Simulation summary

1. hexagonal Hf₂N₂Se (P6₃/mmc): r2SCAN (remark: without LO-TO splitting) top zone-centre optical mode 645 cm^-1
2. monoclinic Hg₃SSeTe (Cm), in the Cd₃SSeTe lattice: PBEsol (remark: without LO-TO splitting) top zone-centre optical mode 255 cm^-1
3. tetragonal AlRhMo (I4mm): PBEsol (remark: without LO-TO splitting) top zone-centre optical mode 367 cm^-1
4. orthorhombic MgCaSeS (Amm2): r2SCAN (remark: without LO-TO splitting) top zone-centre optical mode 354 cm^-1
5. orthorhombic AgCu₃Cs₄ (Pmm2), biaxially strained by +1% in the (001) plane: PBEsol (remark: without LO-TO splitting) top zone-centre optical mode 219 cm^-1
6. tetragonal LiPt₂Y (I4/mmm): PET-OMAD-S (machine-learned potential) (remark: without LO-TO splitting) top zone-centre optical mode 391 cm^-1
7. orthorhombic Ag₂AcBS₄ (I222): r2SCAN (remark: without LO-TO splitting) top zone-centre optical mode 616 cm^-1
8. tetragonal AgSc₂Cd (P4/mmm): r2SCAN (remark: without LO-TO splitting) top zone-centre optical mode 209 cm^-1
9. orthorhombic GaRe₅ (Cmmm), biaxially strained by -3% in the (100) plane: r2SCAN (remark: without LO-TO splitting) top zone-centre optical mode 244 cm^-1
10. orthorhombic Ir₂VTaO₈ (Immm), biaxially strained by +1% in the (001) plane: PET-OMat-S (machine-learned potential) (remark: without LO-TO splitting) top zone-centre optical mode 782 cm^-1
11. LaTi2Si2C (P4/mmm): PET-OMAD-S (machine-learned potential) (remark: without LO-TO splitting) top zone-centre optical mode 557 cm^-1
12. T′-lanthanum cuprate, biaxially strained by +2% in the (110) plane: PBEsol (remark: without LO-TO splitting) top zone-centre optical mode 471 cm^-1 [measured: unstrained La2CuO4 (Cmce): highest zone-centre phonon = 684 cm⁻¹ (10 K, infrared reflectance with Kramers-Kronig analysis)]
13. Pb3MgS3Se (R3m): PET-MAD-S 1.6 (machine-learned potential) (remark: without LO-TO splitting) top zone-centre optical mode 288 cm^-1
14. trigonal HfAgCsF₆ (P312): PBEsol (remark: without LO-TO splitting) top zone-centre optical mode 566 cm^-1
15. orthorhombic HfCu₂BaS₄ (I222), in the BaCu₂HfSe₄ lattice: PBEsol (remark: without LO-TO splitting) top zone-centre optical mode 351 cm^-1
16. trigonal SnTiS₃Te (P3m1): r2SCAN+D3(BJ) (remark: without LO-TO splitting) top zone-centre optical mode 345 cm^-1
17. monoclinic SnCaCu₂SSe₃ (Cm): PBEsol (remark: without LO-TO splitting) top zone-centre optical mode 324 cm^-1
18. orthorhombic B₂NP (Pmn2₁), -1.5% [010] uniaxial strain: r2SCAN (remark: without LO-TO splitting) top zone-centre optical mode 1017 cm^-1
19. NbRuIrCo (Pmmm): HISS (remark: without LO-TO splitting) top zone-centre optical mode 244 cm^-1
20. trigonal AlLiCs₂Cl₆ (P3̄m1): r2SCAN (remark: without LO-TO splitting) top zone-centre optical mode 421 cm^-1
21. rhombohedral ordered Ga₀.₆Al₀.₄P₀.₄Sb₀.₆ (R3m): r2SCAN (remark: without LO-TO splitting) top zone-centre optical mode 424 cm^-1
22. tetragonal CrCu₂S₄ (I4̄2m): r2SCAN+rVV10 (remark: without LO-TO splitting) top zone-centre optical mode 478 cm^-1
23. rhombohedral MgCaSbCl (R3̄m): rVV10 (remark: without LO-TO splitting) top zone-centre optical mode 253 cm^-1
24. CsCl-type nickel monoaluminide, -1% [110] uniaxial strain: EAM (force field) (remark: without LO-TO splitting) top zone-centre optical mode 328 cm^-1